Computed values

## Mg3Cd3Se5Te (P3m1), -1.6% uniaxial strain along [0001]
DFT-r2SCAN results
computed band-gap energy: 1.09 eV

## SrAg2PbCl6 (R-3), +0.75% uniaxial strain along [1-100]
r2SCAN+rVV10 results
computed band-gap energy: 3.65 eV

## cadmium indium sulfide (I-42m), +1.5% shear strain between [001] and [100]
DFT-r2SCAN results
computed band-gap energy: 1.79 eV
lab value: unstrained CdIn2S4 (Fd-3m): band gap 2.2 eV (single crystal, 0 K, electrical measurements)

## BaSrCa2Zn2Te6 (Amm2)
PBEsol+D3(BJ) results
computed band-gap energy: 1.36 eV

## BaMgAl (I4/mmm), +2% uniaxial strain along [110]
DFT-HSE06 results
computed band-gap energy: 0.00 eV

## WSSe (R3m), at 2 GPa
r2SCAN+D3(BJ) results
computed band-gap energy: 0.95 eV
lab value: WSSe (R3m): optical gap 1.77 eV (film, 1 layer, 295 K, micro-photoluminescence peak)

## Pb5HgSe3Te3 (P3m1)
PBEsol0 results
remark: doubtful: the step to a band edge, which was taken from another method's bands, may not hold here
computed band-gap energy: 1.12 eV

## Au3P2 (P-4m2)
r2SCAN+SOC results
computed band-gap energy: 0.00 eV

## Al3PAs2 (Imm2), +3% biaxial strain in the (001) plane, other dimensions held
B3LYP results
computed band-gap energy: 2.69 eV

## BaMgAu2Zn2 (C2/m)
SOGGA results
computed band-gap energy: 0.00 eV

## lithium orthotantalate (C2/m), -1% biaxial strain in the (001) plane
DFT-r2SCAN results
computed band-gap energy: 3.07 eV
lab value: unstrained Li3TaO4 (alloy, Fm-3m): band gap 4.65 eV

## GaAl2P2Sb (I-4m2)
HLE17 results
computed band-gap energy: 1.66 eV